Computed values

Within PBEsol, CoNiCuAl3 (space group P3m1, #156) is found to have an atomic volume of 11.9 Å³/atom. MgZnTe2 (space group P3m1, #156) was studied in CHGNet 0.3.0 (machine-learned potential), where its atomic volume equals 31.9 Å³/atom. delta-MoN (space group P63mc) (+1% biaxial strain in the (0001) plane) was studied in PET-OMat-S (machine-learned potential), where its atomic volume equals 10.3 Å³/atom. In experiments on unstrained MoN (P63mc), the volume is 10.01 Å³/atom (diffraction). ZrTiSi2 (space group Pmn21) (+1% biaxial strain in the (010) plane) was studied in PBE, where its atomic volume equals 16.5 Å³/atom. lonsdaleite (carbon) (space group P63/mmc, #194) (-3% biaxial strain in the (10-10) plane) was studied in non-SCC DFTB (tight binding), where its atomic volume equals 5.4 Å³/atom. In experiments on unstrained C (P63/mmc), the volume is 5.56 Å³/atom (diffraction). Mo3WSe8 (space group Imm2, #44) was studied in GFN1-xTB (tight binding), where its atomic volume equals 19.7 Å³/atom. Within PBE, Pd2SiGe (space group P21, #4) is found to have an atomic volume of 15.8 Å³/atom. HfVGa4 (space group Pmmm, #47) was studied in PET-OMat-S (machine-learned potential), where its atomic volume equals 16.6 Å³/atom.